ZrHfSr2S2O4 [No. 87]
functional: AM05
average volume per atom: 17.0 Å^3/atom

Sn4VS9Se [No. 156], (0001) plane strained biaxially by +2.4%
functional: PBE+D3(BJ)
length of lattice vector a: 3.695 Å
lattice parameter c: 28.08 Å
density: 4.466 g cm⁻³
mean distance to the closest neighbouring atom: 2.567 Å
minimum first-shell coordination distance d_min of V: 2.415 Å
maximum first-shell V–neighbour separation r_max: 2.591 Å

AlIn2Sc2N5 [No. 160]
functional: PBE
electron effective mass: 0.60 mₑ

β-nickel monoaluminide, under uniaxial strain of +2% in the [110] direction
functional: PBE
density: 5.812 g cm⁻³
mean distance to the closest neighbouring atom: 2.499 Å
minimum first-shell coordination distance d_min of Ni: 2.499 Å
maximum first-shell Ni–neighbour separation r_max: 2.531 Å
mean strain normal to the load axis: -0.485 %
experiment: unstrained NiAl (Pm-3m): density = 5.86 g/cm³

silicon (Si)
functional: GW (G0W0@LDA)
computed band gap E_g: 1.22 eV
experiment: band gap = 1.12 eV (diamond cubic, 300 K, absorptance spectroscopy with Tauc analysis)

SnAlCu6 [No. 25], under uniaxial strain of -1.5% in the [001] direction
functional: PBEsol
length of lattice vector a: 4.252 Å
b lattice parameter: 5.362 Å
lattice parameter c: 4.520 Å
density: 8.492 g cm⁻³
mean distance to the closest neighbouring atom: 2.561 Å
minimum first-shell coordination distance d_min of Sn: 2.661 Å

LuGaO3 [P63/mmc], -2.4% biaxial strain in the (11-20) plane
functional: HSE06@PBE
computed smallest direct gap: 4.801 eV

VTaO5 [No. 26], fixed TaNbO5 cell
functional: LDA
computed band gap E_g: 1.30 eV

trigonal tellurium, +1% (0001) biaxial strain, out-of-plane dimension fixed
functional: PBE
remark: without LO-TO splitting
highest Γ-point phonon frequency: 131 cm^-1
experiment: unstrained Te (crystalline tellurium (helical chains), P3121): highest zone-centre phonon = 144 cm⁻¹ (Raman spectroscopy)

TiZr2HfSi8 [No. 8]
functional: r²SCAN
computed band gap E_g: 0.00 eV

NiIrGe2 [No. 31], (001) plane strained biaxially by +2%
functional: PBEsol
maximum first-shell Ge–neighbour separation r_max: 2.565 Å
ε_⊥ (normal to the (001) plane): -2.325 %

TiZrBa2O6 [No. 99]
functional: PBE
remark: doubtful
harmonic average of the effective mass of holes over crystal directions: 1.226 mₑ